Calculated properties

TiCo2Pt (space group P4/mmm), -2.25% biaxial strain in the (001) plane, other dimensions held | r2SCAN (remark: doubtful) | lowest Γ-point phonon frequency excluding acoustic modes (imaginary reported as negative) 158.8 1/cm
tetragonal Mg₄AuIn (space group I422, No. 97) | PBEsol | lowest Γ-point phonon frequency excluding acoustic modes (imaginary reported as negative) 66.38 1/cm
hexagonal YPd₂Al₃ (space group P6/mmm, No. 191) | MACE-MPA-0 (machine-learned potential) | lowest Γ-point phonon frequency excluding acoustic modes (imaginary reported as negative) 105.6 1/cm
AgAuTe2 (space group P3m1) | HSE06 | lowest Γ-point phonon frequency excluding acoustic modes (imaginary reported as negative) 32.36 1/cm
W3Nb (space group Pmm2) | HSE06 | lowest Γ-point phonon frequency excluding acoustic modes (imaginary reported as negative) 97.67 1/cm
tetragonal scheelite lutetium niobate, (001) biaxial strain, ε_∥ = +1%, ε_⊥ = 0 | PBEsol | lowest Γ-point phonon frequency excluding acoustic modes (imaginary reported as negative) 102.8 1/cm | mean clamped-ion dielectric constant 4.992 | n_∞ (orientational average) 2.234 | birefringence Δn (n_e − n_o) -0.087
Mg2YNi2 (space group I4/mmm) | LDA | lowest Γ-point phonon frequency excluding acoustic modes (imaginary reported as negative) 112.2 1/cm
orthorhombic HfMoSi₄C₆ (space group Pmm2, No. 25) | MACE-MPA-0 (machine-learned potential) | lowest Γ-point phonon frequency excluding acoustic modes (imaginary reported as negative) -32.99 1/cm
AlB2-type zirconium diboride, -0.8% axial strain in the [1-100] direction | HSE06 | lowest Γ-point phonon frequency excluding acoustic modes (imaginary reported as negative) 468.2 1/cm
tetragonal Mg₂YSi₂ (space group P4/mmm, No. 123), biaxial ε_∥ = +1.6%, (001) plane | PBEsol | lowest Γ-point phonon frequency excluding acoustic modes (imaginary reported as negative) 136.9 1/cm
tetragonal Rh₃CuTi₄ (space group P4/mmm, No. 123) | r2SCAN | lowest Γ-point phonon frequency excluding acoustic modes (imaginary reported as negative) 65.74 1/cm
cubic BaSrZnTeO₆ (space group F-43m, No. 216) | PBEsol | lowest Γ-point phonon frequency excluding acoustic modes (imaginary reported as negative) -95.42 1/cm | birefringence Δn (n_e − n_o) 0.000
trigonal Ti₂SnSe₆ (space group P-3m1, No. 164) | rVV10 | lowest Γ-point phonon frequency excluding acoustic modes (imaginary reported as negative) 19.44 1/cm
rhombohedral Y₂In₂S (space group R-3m, No. 166), biaxial ε_∥ = +2%, (0001) plane | HSE06 | lowest Γ-point phonon frequency excluding acoustic modes (imaginary reported as negative) 45.53 1/cm
cubic strontium chloride, biaxial ε_∥ = +1.2%, (111) plane | PBEsol | lowest Γ-point phonon frequency excluding acoustic modes (imaginary reported as negative) 133.5 1/cm | mean phonon thermal conductivity κ_ph at a temperature of 300 K 2.462 W/m-K | lattice thermal conductivity perpendicular to the c axis at 300 K 2.374 W/m-K | lattice thermal conductivity in the c direction at 300 K 2.637 W/m-K | isotropic average of the lattice thermal conductivity tensor at 300 K in the absence of isotopic disorder 2.477 W/m-K [experimental value: unstrained SrCl2 (Fm-3m): thermal conductivity = 2.3 W/(m K) (300 K), thermal conductivity = 2.11 W/(m K) (ceramic, 300 K, hot-pressed, impure, corrected for 3 vol% TiO2 opacifier)]
Cd2Zn3S2Se3 (space group R3m), -2% biaxial strain in the (11-20) plane | HSE06 | lowest Γ-point phonon frequency excluding acoustic modes (imaginary reported as negative) 29.47 1/cm